CaMgTe2O8 (P-3m1); GGA-PBEsol; B0: 70 GPa
LiSr2SiO4F (P21/m), Si-site Ga, 1/4 substitution; GGA-PBEsol; net spin magnetisation per cell: 1 Bohr magnetons; largest local magnetic moment (spin contribution): 0.369 Bohr magnetons
Ba4ZrTaRu2O12 (R-3m); MACE-MPA-0 (machine-learned potential); Voigt–Reuss–Hill shear modulus: 35.43 GPa; aggregate Young's modulus Y (VRH): 96.44 GPa; c11: 184.6 GPa; c12: 75.43 GPa; c13: 78.67 GPa; c33: 207.6 GPa
CsHg2InSe4 (I222), Se-site As, 1/16 substitution; LDA (remark: doubtful: it includes the strain energy of another functional's geometry); substitution energy E_sub: 1.78 eV
InGa4Bi, (11-20)-oriented film, ≈7 Å thick, Ga → Zn substitution at the outermost Ga sites; N12 (remark: doubtful); workfunction: 3.76 eV
ordered W0.75Mo0.25S1.75Se0.25 (Pm), neutral W-on-S antisite (site 5 of 7), 24-atom simulation cell, with respect to the elemental phases; rVV10; E_f: 6.28 eV
(010)-oriented Pt3In2Sb surface (Cmcm), t_film = 3.5 Å; GGA-PBEsol; near-Fermi-level density of states (DOS, window half-width ≈ 0.2 eV): 0.374 states/eV per atom
TiSi4C5 (Imm2), C-site B (next to 4 Si), 1/25 substitution; r²SCAN; a-axis lattice constant: 3.124 Å; cell length b: 15.84 Å; unit-cell parameter c: 4.438 Å; average distance from the dopant site to its 4 nearest neighbors: 1.974 Å; relative change in mean atomic volume: 0.951 %
(010)-oriented Pd5CuGa6 surface (Cmmm), t_film = 19.5 Å; r²SCAN+D3(BJ); specific surface energy: 1.25 J m⁻²
In2S3 (I41/amd), S-site As (site 1 of 3), 1/24 substitution; r²SCAN; substitution energy E_sub: 2.37 eV
CaGeO3 wollastonite; HSE06; formation energy per atom: -2.40 eV per atom [expt.: formation enthalpy = -1280 kJ/mol (298 K, thermochemical tables)]
Fe4Pt2Pd2Ni, (100)-oriented film, approximately 11 Å thick, indexed in the ordered unit cell, with Co on the outermost Pd sites; HSE06; theoretical electronic band gap: 0.00 eV